Calculated properties

ordered Ga0.5Al0.5As0.5Sb0.5 [#156] | PET-OMAD-S (machine-learned potential) | atomic volume: 25.6 Å³ per atom
ordered Ga0.75In0.25N [#8] | GFN1-xTB (tight binding) | atomic volume: 13.9 Å³ per atom
pyrite-type PdS2 [#205] | SevenNet-0 (machine-learned potential) | atomic volume: 17.3 Å³ per atom [lab value: PdS2 (Pbca): volume 18.99 Å³/atom (diffraction)]
INi2P [#8] | SevenNet-0 (machine-learned potential) | atomic volume: 17.7 Å³ per atom